crystal & symmetry & theory & mean plasma frequency [eV] & experiment \\
\hline
tetragonal K2PdH5 & P4/mmm, No. 123 & r²SCAN+rVV10, from the Fermi surface & 3.10 & - \\
hexagonal CsY3Zn4Te2 & P63/mmc, No. 194 & r²SCAN, from the Fermi surface & 2.02 & - \\
orthorhombic Pt6HgIn5 & Imm2, No. 44 & r²SCAN+rVV10, from the Fermi surface & 5.13 & - \\
Hf5Tc2Ni3Sb5 & C2 & r²SCAN, from the Fermi surface & 1.32 & - \\
orthorhombic Nb6Cu5Ga2 & P212121, No. 19 & r²SCAN, from the Fermi surface & 1.36 & - \\
hexagonal Zr5NiSb3 & P63/mcm, No. 193 & r²SCAN, from the Fermi surface & 3.14 & - \\
NiTe & R-3m & r²SCAN+rVV10, from the Fermi surface & 4.89 & - \\
monoclinic RhTe3 & C2/m, No. 12 & r²SCAN+D4, from the Fermi surface & 2.01 & - \\
ThPt3 & Pm-3m & r²SCAN, from the Fermi surface & 2.18 & - \\
antiperovskite CoNi3N & - & r²SCAN, from the Fermi surface & 4.06 & - \\
1T-PdTe2 & - & PBEsol, from the Fermi surface & 5.67 & plasma energy = 4.5 eV (roughly, in the basal plane, at a low temperature, from the optical conductivity's spectral weight, on a single crystal) \\
AcIrB & Cmce & PBE, from the Fermi surface & 2.15 & - \\
monoclinic NbWO2Cl4 & Cm, No. 8 & r²SCAN+rVV10, from the Fermi surface & 2.69 & - \\
MgHf4Se8 & R-3m & r²SCAN, from the Fermi surface & 3.08 & - \\
orthorhombic Ta2BC & Cmcm, No. 63 & r²SCAN, from the Fermi surface & 5.10 & - \\
tetragonal Pt5HgSe & P4/mmm, No. 123 & r²SCAN+rVV10, from the Fermi surface & 3.47 & - \\
monoclinic MoTcTe2 & Pm, No. 6 & r²SCAN+rVV10, from the Fermi surface & 1.57 & - \\
Ta2Mo & P-3m1 & r²SCAN, from the Fermi surface & 6.32 & - \\
tetragonal YCu2Ge2 & I4/mmm, No. 139 & r²SCAN+rVV10, from the Fermi surface & 4.75 & - \\
C15 TiCo2 & - & r²SCAN, from the Fermi surface & 3.28 & - \\
monoclinic TaTe2 & C2/m, No. 12 & r²SCAN, from the Fermi surface & 2.35 & plasma energy = 2.83 eV (in the basal plane, 300 K, ab-plane reflectance) \\
orthorhombic TaNbB4 & Cmcm, No. 63 & r²SCAN, from the Fermi surface & 8.23 & - \\
orthorhombic SrNiSn4 & Cmcm, No. 63 & r²SCAN, from the Fermi surface & 4.71 & - \\
BaMgGa & Pnma & r²SCAN, from the Fermi surface & 2.64 & - \\
orthorhombic BaNi2Ge & Pmmn, No. 59 & r²SCAN, from the Fermi surface & 3.35 & - \\
cubic Fe3AuN & Pm-3m, No. 221 & r²SCAN, from the Fermi surface & 3.32 & - \\
rhombohedral Sc3Ni15Rh5P6 & R3m, No. 160 & r²SCAN, from the Fermi surface & 1.68 & - \\
trigonal HfNb3GaC3 & P3m1, No. 156 & r²SCAN, from the Fermi surface & 1.18 & - \\
hexagonal CaCdZn4 & P-6m2, No. 187 & r²SCAN, from the Fermi surface & 5.83 & - \\
InTi4N3 & P63/mmc & r²SCAN, from the Fermi surface & 1.73 & - \\
SrWO3 & Pm-3m & PBEsol, from the Fermi surface & 6.03 & - \\
tetragonal Zr2Ir & I4/mcm, No. 140 & r²SCAN+rVV10, from the Fermi surface & 3.44 & - \\